Task: estimate the PET-OMAD-S (machine-learned potential) result for monoclinic HfTi₃O₈ (space group Cm, No. 8) (-0.75% equibiaxial strain in (001)).
Answer: atomic volume 12.3 Å3/atom

Task: estimate the HSEsol result for tetragonal In₂GaAs₃ (space group I4̄m2, No. 119).
Answer: theoretical E_gap 0.52 eV

Q: What does revPBE+D3(BJ) give for wurtzite InSb?
A: The atomic volume is 34.7 Å3/atom.
As measured, InSb (F-43m) has a volume of 33.85 Å³/atom (diffraction).

Task: estimate the DFT (PBEsol) result for orthorhombic Ti₄Cr₄CN₇ (space group Amm2, No. 38).
Answer: ρ_calc 5.879 g/cm³, average nearest-neighbor distance ⟨d_NN⟩ 2.041 Å, cell length a 4.166 Å, unit cell dimension b 8.314 Å, cell length c 8.309 Å and average distance from the Cr site to its 6 nearest neighbors 2.070 Å

Q: What does DFT (PBE) give for monoclinic TlBiOSe (space group C2/m, No. 12)?
A: The average distance from the O site to its 6 nearest neighbors is 2.705 Å.

Task: estimate the DFT-LDA result for tetragonal Mn₆IrNiN₂ (space group P4/mmm, No. 123).
Answer: formation energy -0.34 eV/atom

Q: What does DFT (PBEsol) give for monoclinic CoRu (space group P2₁/m, No. 11) (same cell size and shape as CoFe) (remark: doubtful)?
A: The average band velocity magnitude at E_F is 2.768 10⁵ m/s.

Task: estimate the SCAN result for orthorhombic NbTaSi₂ (space group Pmm2, No. 25).
Answer: electronic DOS in a window of about ±0.2 eV centered on the Fermi energy 0.354 states/eV per atom and average band velocity magnitude at E_F 6.733 10⁵ m/s

Q: What does DFT (r2SCAN) give for Ta2ZrMoC2 (space group P3m1) (on the lattice of Ta2VMoC2)?
A: The electronic DOS in a window of about ±0.2 eV centered on the Fermi energy is 0.430 states/eV per atom.

Task: estimate the HSE06@PBE result for InGaS2 (space group R3m) (on the lattice of InGaSe2).
Answer: theoretical minimum vertical band gap 1.000 eV

Task: estimate the DFT (PBEsol) result for Sn2WTeS8 (space group Pmm2) (remark: doubtful: the cells may differ in a second way, such as a distortion that only some of them made, so their differences needn't come from the stated change).
Answer: atomic volume 22.4 Å3/atom

Q: What does DFT (PBE) give for tetragonal Cr₂MoO₉ (space group P4/mmm, No. 123)?
A: The theoretical E_gap is 0.00 eV.